At the r2SCAN+U level, Co2Fe3VO8 (#12) shows a largest atomic moment of 3.96 μB, a magnetisation of 0.24 T and a lead of parallel spins over the best other order of -177 meV per magnetic atom. Measurements on Fe2NiGa (F-43m) find a saturation moment per atom of 1.222 μB (inverse Heusler, Hg2CuTi type, SQUID magnetometry). According to PBE, Fe2NiGa (F-43m) has a largest atomic moment of 2.64 μB, a magnetisation of 1.19 T, a size of the spin polarisation at Fermi level of 6 % and a lead of parallel spins over the best other order of 82 meV per magnetic atom. Experimentally, FeAsO4 (P21/c) has an ordered moment of 4.01 μB (for Fe, 4.2 K, time-of-flight neutron powder diffraction). At the r2SCAN+U level, monoclinic iron(III) arsenate shows a largest atomic moment of 3.90 μB, a magnetisation of 0.00 T and a lead of parallel spins over the best other order of -34 meV per magnetic atom. At the r2SCAN+rVV10 level, CoTaTe2 (P21/c) shows a largest atomic moment of 1.05 μB, a magnetisation of 0.00 T, a size of the spin polarisation at Fermi level of 0.0 % and a lead of parallel spins over the best other order of -20 meV per magnetic atom. At the r²SCAN level, LiNiF3 (#62) shows a largest atomic moment of 1.70 μB, a magnetisation of 0.00 T and a lead of parallel spins over the best other order of -32.4 meV per magnetic atom. According to r2SCAN+U, Mn2ScWO6 (#1) has a largest atomic moment of 4.12 μB, a magnetisation of 0.00 T and a lead of parallel spins over the best other order of -19 meV per magnetic atom. At the PBE level, Eu2ScTaO6 (#14) shows a largest atomic moment of 6.58 μB, a magnetisation of 0.00 T and a lead of parallel spins over the best other order of -8 meV per magnetic atom. At the r2SCAN+U+rVV10 level, VTcBr2Cl4 (#5) shows a largest atomic moment of 2.33 μB and a lead of parallel spins over the best other order of -57 meV per magnetic atom. At the r2SCAN+rVV10 level, VMnNi6 (#225) shows a largest atomic moment of 3.61 μB, a magnetisation of 0.66 T, a size of the spin polarisation at Fermi level of 13 % and a lead of parallel spins over the best other order of 36 meV per magnetic atom. At the r2SCAN+U level, Yb6Ni3Al7O24 (#167) (remark: the magnetic order is undecided) shows a largest atomic moment of 1.06 μB, a magnetisation of 0.08 T and a lead of parallel spins over the best other order of 0.0 meV per magnetic atom. At the r²SCAN level, CePd2Al5 (#71) shows a largest atomic moment of 0.99 μB, a magnetisation of 0.00 T, a size of the spin polarisation at Fermi level of 0.0 % and a lead of parallel spins over the best other order of -4 meV per magnetic atom. In the lab, FeCl3 (R-3) shows an ordered moment of 4.3 μB (for Fe, 4.2 K, neutron diffraction). At the r2SCAN+U+rVV10 level, iron trichloride (#167) shows a largest atomic moment of 4.01 μB, a magnetisation of 0.00 T and a lead of parallel spins over the best other order of -130.1 meV per magnetic atom. According to r²SCAN, Li2MoFeAs2 (#115) (remark: the magnetic order is undecided) has a largest atomic moment of 2.64 μB, a magnetisation of 0.00 T, a size of the spin polarisation at Fermi level of 0.0 % and a lead of parallel spins over the best other order of -1 meV per magnetic atom. According to r²SCAN, CaO6 (#25) has a largest atomic moment of 0.33 μB, a magnetisation of 0.00 T and a lead of parallel spins over the best other order of -2 meV per magnetic atom. According to r2SCAN+U, Ag3Ni2F7 (#12) (remark: the magnetic order is undecided) has a largest atomic moment of 1.73 μB, a magnetisation of 0.28 T and a lead of parallel spins over the best other order of 0.0 meV per magnetic atom. At the r²SCAN level, Li5PtO6 (C2/m) shows a largest atomic moment of 0.78 μB, a magnetisation of 0.00 T and a lead of parallel spins over the best other order of -14.4 meV per magnetic atom. According to PBE, Zr2MnCo4Sn (#141) has a largest atomic moment of 3.38 μB, a magnetisation of 0.69 T, a size of the spin polarisation at Fermi level of 93 % and a lead of parallel spins over the best other order of 90 meV per magnetic atom. At the r2SCAN+U level, MnPaF6 (#225) shows a largest atomic moment of 4.27 μB, a magnetisation of 0.44 T and a lead of parallel spins over the best other order of 5 meV per magnetic atom. According to r2SCAN+U, IrVF6 (R-3) (remark: the magnetic order is undecided) has a largest atomic moment of 1.55 μB, a magnetisation of 0.00 T and a lead of parallel spins over the best other order of -0.5 meV per magnetic atom. According to HSE06, EuTcH8 (#107) has a largest atomic moment of 6.80 μB, a magnetisation of 0.73 T and a lead of parallel spins over the best other order of 13 meV per magnetic atom. According to r²SCAN, HfNbCo2 (#225) has a largest atomic moment of 1.55 μB, a magnetisation of 0.59 T, a size of the spin polarisation at Fermi level of 79 % and a lead of parallel spins over the best other order of 11.5 meV per magnetic atom. At the r²SCAN level, TiMn4ZnGa2 (#141) shows a largest atomic moment of 3.42 μB, a magnetisation of 1.19 T and a size of the spin polarisation at Fermi level of 20 %. According to r2SCAN+U, Ba2TiReO6 (#123) has a largest atomic moment of 1.11 μB, a magnetisation of 0.00 T and a lead of parallel spins over the best other order of -335 meV per magnetic atom. In experiments on CoTiO3 (R-3), the ordered moment is 3.08 μB (for Co, at 1.5 K, by neutron diffraction, on a powder). According to r2SCAN+rVV10, ilmenite cobalt titanium trioxide has a largest atomic moment of 2.52 μB, a magnetisation of 0.00 T and a lead of parallel spins over the best other order of -6 meV per magnetic atom.